DFT results

Formula, Symmetry, Case, lab value, Method, Theoretical lowest direct band-gap energy E_dir [eV]
ZrMg2GeO6, #25, -, -, LDA, 2.752
Ge2Si, I-4m2, +2% biaxial strain in the (001) plane, -, r2SCAN, 0.397
trilithium arsenide, #194, on the lattice of Li3Sb, -, PBE, 1.015
SnCs2Br3I3, #160, +1% biaxial strain in the (11-20) plane, "unstrained SnCs2Br3I3 (cubic, Fm-3m): band gap 1.43 eV", GLLB-SC, 1.597
Sr2CsAsI2, #187, -, -, PBEsol, 0.599
defect chalcopyrite zinc indium selenide, -, -2% biaxial strain in the (001) plane, "unstrained ZnIn2Se4 (thiogallate, I-4): smallest direct gap 1.82 eV (300 K, optical)", HSE06@PBE, 1.660
zinc-blende magnesium telluride, -, at 3 GPa, MgTe (F-43m) at ambient pressure: band gap 3.6 eV, r2SCAN0, 4.515
NaBiHf2O6, P4/mmm, at 5 GPa, -, PBE0@PBE, 4.894
ordered Si0.5Ge0.5, #156, -, -, PBE0@PBE, 1.879
NbY3O7, #65, at 10 GPa, -, r2SCAN, 3.248
In2AlPAs2, Imm2, -, -, HSE06@PBE, 1.256
cubic strontium difluoride, -, at 6 GPa, -, GW (G₀W₀@PBE), 10.48
NaCl-type calcium monoselenide, -, -, smallest direct gap 4.9 eV, SCAN, 3.468
GaAl3Sb2As2, #35, +1.2% biaxial strain in the (001) plane, -, LDA, 0.557
alpha-LiH2N, I-4, "-4.5% biaxial strain in the (110) plane, other dimensions held", -, HSE06@PBE, 5.379
Al2Ga3ScN6, #156, at 8 GPa, -, PBEsol, 2.873
Ga3InSe2S2, #156, at 3 GPa, -, optB86b-vdW, 1.008
SnGaScMgN4, #6, +1.2% biaxial strain in the (100) plane, -, HSE06+D3(BJ)-ATM, 2.382
ferroelectric orthorhombic zirconium(IV) oxide, -, -, "ZrO2 (monoclinic, P21/c): smallest direct gap 5.3 eV (electron energy loss spectroscopy)", PBE, 3.977
ordered Sr0.5Ca0.5O, #166, +2.4% uniaxial strain along [0001], -, PBE, 3.629
B4P2AsSb, Pmm2, +2% uniaxial strain along [001], -, PBEsol0, 2.211
Sr3HfTiO7, I4mm, -, -, r2SCAN, 2.538
K2Sb2HfS6, P-3, -, -, HSEsol, 2.474
Bi2O2Se, I4/mmm, -, -, r2SCAN, 1.898